Computed values

MgZr3 in Pm-3n, No. 223 by DFT (LDA) → energy of formation 0.08 eV per atom
Nb3VC2 in P3m1, +4.5% shear strain between [1-100] and [11-20] by DFT (LDA) → energy relative to the unstrained cell 11.90 meV/atom, shear stress 6.479 GPa
ZrAl2PbO6 in R32, No. 155, on the lattice of BaAl2ZrO6 by DFT-PBE → mean distance to the nearest neighbour 2.014 Å, mean distance from the Pb site to its 12 nearest neighbours 2.743 Å
ordered In0.5Ga0.5S0.5Se0.5 in R3m, No. 160, +3% uniaxial strain along [11-20] by DFT (LDA) → hole mass (harmonic mean over directions) 0.164 m_e
NbKF6 in P42/mcm, No. 132 by SevenNet-l3i5 (machine-learned potential) → volume 17.9 Å³ per atom [experiment: NbKF6 (P-4c2): volume 16.85 Å³/atom (diffraction)]
ordered Ge0.5Si2.5N4 in I-4, No. 82, -2% biaxial strain in the (110) plane by DFT-r2SCAN → mean electron mass 0.63 electron masses
RuSmSi in P4/nmm, No. 129, +2.4% biaxial strain in the (001) plane by DFT-PBEsol → volume 20.2 Å³ per atom [experiment: unstrained RuSmSi (P4/nmm): volume 19.50 Å³/atom (diffraction)]
ordered Mg0.5Zn0.5O in R-3m, No. 166 by GLLB-SC → theoretical band gap 4.60 eV [experiment: Mg0.5Zn0.5O (alloy, P63mc): band gap 4.5 eV (film)]
Pb2Mn4O9F2 in C2/m, No. 12 by PBE+U → largest spin moment on one atom 3.230 μB
ilmenite-type MgSiO3 by DFT-PBE (remark: doubtful: it includes the strain energy of another functional's geometry) → energy relative to the Imm2 structure -141.3 meV/atom
Ni2CoSi6 in Immm, No. 71, +3% biaxial strain in the (001) plane by DFT-PBEsol → volume 13.2 Å³ per atom
Ga2ZnGeO6 in P-6m2, No. 187 by DFT-r2SCAN → energy of formation -1.69 eV per atom